formula	symmetry	case	method	remark	calculated energy band gap [eV]	experimental value
(0 1 0) ordered Sn0.5Ge0.5O2 surface	Cmmm	film thickness 13.1 Å	DFT-PBEsol	-	0.97	-
(0 0 1) rock-salt lead(II) selenide surface	Fm-3m	film thickness 9.4 Å	hybrid DFT (HSE06)	-	1.30	bulk PbSe (rocksalt, Fm-3m): band gap 0.26 eV (direct)
cesium fluorosilicate	Fm-3m	-	HSE06@PBE	-	9.47	-
MoGe2	-	(001) film, about 12 Å thick, with Al for the outermost Ge	PBEsol+SOC	-	0.00	-
InGaN2	Pmc21	-	GLLB-SC	-	1.34	In0.5Ga0.5N (alloy, wurtzite, P63mc): band gap 1.75 eV (film, 295 K, optical absorption)
Y3Sc2InN6	P2/m	-	DFT (LDA)	-	0.46	-
(1 0 0) ordered Ge0.8Si0.2 surface	C2/m	hydrogen-terminated film, 11.5 Å thick	rev-vdW-DF2	-	0.82	bulk Ge0.8Si0.2 (alloy, Fd-3m): band gap 0.86 eV (single crystal)
(11-20) PbSnSeTe surface	R3m	film thickness 8.8 Å	HSE06@PBE	-	1.30	-
MnCo2	P-3m1	(0001) surface, 11.9 Å film	DFT (LDA)	doubtful	0.00	-
(10-10) 2H-germanium surface	-	hydrogen-terminated film, 10.4 Å thick	hybrid DFT (HSE06)	-	1.35	-
hafnia	-	film with its surfaces parallel to the (001) planes, ca. 8 Å thick, outermost oxygen exchanged for selenium	hybrid DFT (HSE06)	-	1.77	-
lanthanum hexaboride	Pm-3m	-	SCAN	-	0.00	-
Rb2Al2As2O7	Imm2	-	DFT (LDA)	-	3.47	-
galena (lead(II) sulfide)	-	-	hybrid DFT (HSE06)	-	0.98	band gap 0.4 eV (bulk)
platinum(IV) sulfide	P-3m1	two-dimensional crystal, 3-layer	hybrid DFT (HSE06)	-	1.08	PtS2 (P-3m1): optical gap 1.6 eV (nanostructure, 1 layer)
Sr2CaMgC4O12	Pm	-	HSE03	-	6.21	-